First-principles data

Experiment gives FeV2O4 (Fd-3m) a volume of 10.79 Å³/atom (diffraction). revPBE gives FeV2O4 [Fd-3m] a mean atomic volume of 10.9 Å3/atom.